Calculated properties

Formula	Symmetry	experiment	Method	Remark	E_f [eV atom⁻¹]
ordered Mg0.5Zn0.5Te	Pna2_1, no. 33	-	PBEsol+D3(BJ)	-	-0.44
Ta5Mo	P4/mmm, no. 123	-	PET-OMat-S (machine-learned potential)	-	-0.06
KZrF5	Immm, no. 71	-	r2SCAN+D3(BJ)-ATM	-	-3.77
Zr2NiS4	Cm, no. 8	-	HSE06	-	-1.55
Ba2SrS3	P-3m1, no. 164	-	PET-MAD-S 1.6 (machine-learned potential)	-	-2.48
Ba4SrTa4O15	P-3m1	-	HSE06	-	-3.16
AlCl3	R-3, no. 148	AlCl3 (C2/m): formation enthalpy -704.2 kJ/mol (298.15 K)	PET-OMat-S+D3(BJ) (machine-learned potential)	-	-1.83
Pb3O4	P42/mbc	formation enthalpy -718.6 kJ/mol (298 K, Kubaschewski thermochemical tables)	WC	doubtful: it includes the strain energy of another functional's geometry	-1.01
BaAuBiSe3	P2_1/m, no. 11	-	WC	doubtful: it includes the strain energy of another functional's geometry	-0.87
Sc3MnC3	Cmcm, no. 63	-	PBEsol	-	-0.51
Na2MnBr2Cl2	Pmm2, no. 25	-	MACE-MPA-0 (machine-learned potential)	-	-1.52
Sc6CuTeSe	P-6, no. 174	-	MACE-MPA-0 (machine-learned potential)	-	-0.66
YGaI4	C2/m, no. 12	-	rVV10	-	-1.42
orthorhombic V2O5	Pmmn, no. 59	formation enthalpy -1550 kJ/mol (298 K, Kubaschewski thermochemical tables)	PBEsol	-	-2.32
ScHfAu4	C2/m	-	PBEsol	-	-0.76
H2Al2TeSeO10	C2, no. 5	-	SCAN+rVV10	-	-1.69
ordered Al0.75Ga0.25SbO4	C2, no. 5	-	PBEsol	-	-2.07
TiTa2Ru5Al2	P4/mmm, no. 123	-	SevenNet-0 (machine-learned potential)	-	-0.67
ordered RbMg0.5Zn0.5AuTe2	C222, no. 21	-	r2SCAN	-	-0.78
La4In2O	I4/mmm, no. 139	-	r2SCAN+D3(BJ)	-	-1.25
ZrNb2VN4	Imm2, no. 44	-	HSE06	doubtful: it includes the strain energy of another functional's geometry	-1.33
ordered LaSe0.25S0.75	Pm-3m, no. 221	-	PET-OMat-S (machine-learned potential)	-	-2.11
Mg4Pd5Au	P4/mmm, no. 123	-	HSE06	doubtful: it includes the strain energy of another functional's geometry	-0.76
SnAu	Pm-3m, no. 221	SnAu (P63/mmc): formation enthalpy -30.5 kJ/mol (at 273 K, by metal solution calorimetry)	MS0	doubtful: it includes the strain energy of another functional's geometry	-0.02
Ca2Ir2In	P4/mbm	-	r2SCAN	-	-0.47
PuRuB4	Cmmm, no. 65	-	r2SCAN-L	not the ground state; doubtful: it includes the strain energy of another functional's geometry	-0.58
In2GaTe3	C2/m, no. 12	-	MACE-MPA-0 (machine-learned potential)	-	-0.30
Ru2Rh2Co5Pt	C2/m, no. 12	-	r2SCAN	doubtful: it includes the strain energy of another functional's geometry	0.11
Mn3Fe2Co3	Pmm2, no. 25	-	MACE-MPA-0 (machine-learned potential)	-	0.02
Ti3Mo2Pt	P4/mmm	-	BEEF-vdW	doubtful: it includes the strain energy of another functional's geometry	-0.40
AgHg2BSe4	I-4, no. 82	-	r2SCAN	-	-0.18
Ta2TiNi3Al18	C2	-	HSE06	-	-0.30